DFT results

ZrN [P6₃/mmc, #194], uniaxial [112̄0] strain of +1.5% | DFT (PBEsol) (remark: doubtful) | mean Fermi velocity 4.733 10⁵ m/s
NiCu [Pm-3m] | DFT (PBE) | mean Fermi velocity 2.044 10⁵ m/s | largest spin moment on one atom 0.089 μB | energy relative to the CuPt type structure 64.94 meV/atom
NiAs-type MoN | PBE+D3(BJ) | mean Fermi velocity 6.968 10⁵ m/s
InAlC [F4̄3m, #216] | PBE+D3 (remark: doubtful) | mean Fermi velocity 10.59 10⁵ m/s
GePb₃ [P4̄m2, #115], external pressure of 3 GPa | DFT (PBE) (remark: doubtful) | mean Fermi velocity 5.971 10⁵ m/s
NiSe [P4₂/mmc, #131], uniaxial [001] strain of +3% | LDA+SOC | mean Fermi velocity 1.989 10⁵ m/s
NbN [Fm-3m] | DFT (PBEsol) | mean Fermi velocity 8.960 10⁵ m/s
CrB-type CaSi [Cmcm, #63] | DFT (r2SCAN) (remark: doubtful) | mean Fermi velocity 3.679 10⁵ m/s
AgGaO₂ [P3m1, #156] | DFT (PBEsol) | mean Fermi velocity 1.320 10⁵ m/s
Mo₂CoAl [F4̄3m, #216] | DFT (LDA) | mean Fermi velocity 2.077 10⁵ m/s
L12 Ni₃Ge | DFT (PBE) | mean Fermi velocity 1.604 10⁵ m/s | shear modulus (Hill average) 87.28 GPa | Young's modulus (Hill average) 227.6 GPa | elastic constant C11 279.9 GPa | elastic constant C12 150.2 GPa | elastic constant C44 106.5 GPa; vs expt.: C11 = 263 GPa (L12), C12 = 143 GPa (single crystal), C44 = 103 GPa (L12)
PtSe₂ [P3̄m1, #164], in the unit cell of PtS₂ | DFT (PBE) (remark: doubtful) | mean Fermi velocity 5.015 10⁵ m/s
MnTe [P6₃/mmc, #194] | DFT (LDA) | mean Fermi velocity 3.349 10⁵ m/s | largest spin moment on one atom 4.169 μB; vs expt.: ordered moment = 5 μB (NiAs type, for Mn)
ordered AuCl₀.₅Br₀.₅ [P4/mmm, #123] | DFT (PBE) | mean Fermi velocity 2.384 10⁵ m/s | elastic constant C11 70.85 GPa | elastic constant C12 56.08 GPa | elastic constant C13 53.38 GPa | elastic constant C33 73.62 GPa | elastic constant C44 -28.36 GPa
CuGaO₂ [I4mm, #107], external pressure of 16 GPa | r2SCAN+D3(BJ) | mean Fermi velocity 6.070 10⁵ m/s
MnFeNi₂ [I4̄m2, #119], +3.6% equibiaxial strain in (001), other strain components zero | DFT (PBEsol) (remark: not the ground state) | mean Fermi velocity 2.868 10⁵ m/s | largest spin moment on one atom 3.271 μB | energy relative to the unstrained cell 31.68 meV/atom | mean in-plane stress, positive in tension 11.90 GPa
Pt2CuAl [P4/mmm], +2.4% uniaxial strain along [001] | DFT (PBE) (remark: doubtful) | mean Fermi velocity 5.563 10⁵ m/s
δ-TaN [Fm-3m] | DFT (PBEsol) | mean Fermi velocity 10.48 10⁵ m/s
CoPt [Pm-3m], on the lattice of CoFe | revTPSS (remark: doubtful) | mean Fermi velocity 2.692 10⁵ m/s
CoAl₃ [P4/mmm, #123] | DFT (PBEsol) (remark: doubtful) | mean Fermi velocity 5.752 10⁵ m/s
Sn₂NS [P4/mmm, #123] | DFT (LDA) (remark: doubtful) | mean Fermi velocity 4.785 10⁵ m/s
InNbO₂ [R3̄m, #166], in the unit cell of ErNbO₂ | DFT (PBEsol) | mean Fermi velocity 3.049 10⁵ m/s
hcp Zr | DFT (r2SCAN) (remark: doubtful) | mean Fermi velocity 3.410 10⁵ m/s
NbTiSi2 [Cmmm], on the lattice of HfTiSi2 | DFT (r2SCAN) (remark: doubtful) | mean Fermi velocity 4.144 10⁵ m/s
hcp La [P63/mmc] | DFT (PBEsol) | mean Fermi velocity 3.585 10⁵ m/s
RuRh [R-3m], -0.75% biaxial strain in the (11-20) plane | DFT (r2SCAN) | mean Fermi velocity 6.377 10⁵ m/s | energy relative to the unstrained cell 3.513 meV/atom | mean in-plane stress, positive in tension -5.150 GPa
TaGe [Fm3̄m, #225] | DFT (PBEsol) (remark: doubtful) | mean Fermi velocity 6.102 10⁵ m/s
hcp Mg [P63/mmc], at 0.5 GPa | RPBE (remark: doubtful) | mean Fermi velocity 9.128 10⁵ m/s
δ-TiCu [P4/mmm], +3.6% uniaxial strain along [100] | vdW-DF-cx | mean Fermi velocity 3.987 10⁵ m/s | energy relative to the unstrained cell -0.419 meV/atom | uniaxial stress, positive in tension 0.515 GPa
TlScTe₂ [P4/mmm, #123] | DFT (LDA) | mean Fermi velocity 3.664 10⁵ m/s
VSe [P6₃/mmc, #194], in the unit cell of VP | DFT (PBE) (remark: doubtful) | mean Fermi velocity 3.767 10⁵ m/s
B2 AlCo [Pm3̄m, #221] | PW91 (remark: doubtful) | mean Fermi velocity 2.931 10⁵ m/s